How well do first-principles methods describe Tl2BeF4 (Pnma)?

Volume: calculated: r2SCAN 16.35 Å³/atom | experiment: 16.67 Å³/atom (150 K, diffraction); 16.56 Å³/atom (100 K, diffraction)